Calculated properties

PET-OMAD-S (machine-learned potential) gives trigonal Mo5WN6 (P-3m1) a stiffness matrix element C44 of 289.0 GPa.

vdW-DF-C09 predicts that Ir has a stiffness matrix element C44 of 270.1 GPa, a ν_VRH of 0.242, a longitudinal acoustic velocity (polycrystalline average) of 5.447 km/s, a transverse wave speed cT in a polycrystalline solid of 3.178 km/s and a Debye characteristic temperature from elastic data of 433.6 K. Measurements on Ir (Fm-3m) find a C44 of 256 GPa (single crystal, 300 K), a Poisson's ratio of 0.26, a longitudinal speed of sound of 5380 m/s (fcc, 293 K), a transverse speed of sound of 3042 m/s (polycrystal, 293 K) and a Debye temperature of 420 K (low-temperature value).

DFT (r2SCAN) predicts that cubic RuTi (Pm-3m) (on the lattice of HfRu) has a stiffness matrix element C44 of 55.88 GPa, a ν_VRH of 0.224, a longitudinal acoustic velocity (polycrystalline average) of 5.412 km/s, a transverse wave speed cT in a polycrystalline solid of 3.228 km/s and a Debye characteristic temperature from elastic data of 415.6 K.

PET-OMat-S (machine-learned potential) predicts that trigonal SrAs2O6 (P-31m) has a stiffness matrix element C44 of 39.84 GPa, a ν_VRH of 0.282, a longitudinal acoustic velocity (polycrystalline average) of 6.234 km/s, a transverse wave speed cT in a polycrystalline solid of 3.434 km/s and a Debye characteristic temperature from elastic data of 484.8 K.

MACE-MPA-0 (machine-learned potential) predicts that rhombohedral Mg4CdS4Te (R3m) has a stiffness matrix element C44 of 12.21 GPa.

PET-OMat-S (machine-learned potential) predicts that trigonal Mo2NbCrC2 (P3m1) has a stiffness matrix element C44 of 86.27 GPa, a ν_VRH of 0.293, a longitudinal acoustic velocity (polycrystalline average) of 6.904 km/s, a transverse wave speed cT in a polycrystalline solid of 3.735 km/s and a Debye characteristic temperature from elastic data of 536.9 K.

DFT-PBE gives cubic ZrO2 (Fm-3m) a stiffness matrix element C44 of 74.12 GPa, a ν_VRH of 0.290, a longitudinal acoustic velocity (polycrystalline average) of 8.023 km/s, a transverse wave speed cT in a polycrystalline solid of 4.361 km/s and a Debye characteristic temperature from elastic data of 648.3 K. Experiment gives it a C44 of 60 GPa (cubic, single crystal, Y2O3-stabilised, 4-20 wt% Y2O3) and a Poisson's ratio of 0.32 (cubic). Experiment gives ZrO2 (phase not stated) a longitudinal speed of sound of 7020 m/s (ceramic, sample density 5.70 g/cm3) and a transverse speed of sound of 3660 m/s (ceramic, sample density 5.70 g/cm3).

SevenNet-l3i5 (machine-learned potential) gives tetragonal TaHfC2 (P4/mmm) a stiffness matrix element C44 of 142.8 GPa, a ν_VRH of 0.253, a longitudinal acoustic velocity (polycrystalline average) of 6.186 km/s, a transverse wave speed cT in a polycrystalline solid of 3.557 km/s and a Debye characteristic temperature from elastic data of 516.0 K.

PET-OMat-S (machine-learned potential) predicts that ZrSi5N8 (I-4) has a stiffness matrix element C44 of 129.2 GPa, a ν_VRH of 0.339, a longitudinal acoustic velocity (polycrystalline average) of 9.218 km/s, a transverse wave speed cT in a polycrystalline solid of 4.545 km/s and a Debye characteristic temperature from elastic data of 688.5 K.

SevenNet-l3i5+D3(BJ) (machine-learned potential) gives rhombohedral ScIn3O6 (R3) a stiffness matrix element C44 of 62.92 GPa, a ν_VRH of 0.330, a longitudinal acoustic velocity (polycrystalline average) of 6.224 km/s, a transverse wave speed cT in a polycrystalline solid of 3.136 km/s and a Debye characteristic temperature from elastic data of 448.7 K.

PET-MAD-S 1.6 (machine-learned potential) gives tetragonal ordered Hf0.8Zr0.2N (I4/mmm) a stiffness matrix element C44 of 93.41 GPa, a ν_VRH of 0.255, a longitudinal acoustic velocity (polycrystalline average) of 5.691 km/s, a transverse wave speed cT in a polycrystalline solid of 3.262 km/s and a Debye characteristic temperature from elastic data of 474.8 K.

SevenNet-l3i5 (machine-learned potential) gives trigonal AlGa3In2P6 (P3m1) (on the lattice of In2Ga3AlAs6) a stiffness matrix element C44 of 35.79 GPa, a ν_VRH of 0.132, a longitudinal acoustic velocity (polycrystalline average) of 5.110 km/s, a transverse wave speed cT in a polycrystalline solid of 3.327 km/s and a Debye characteristic temperature from elastic data of 367.9 K.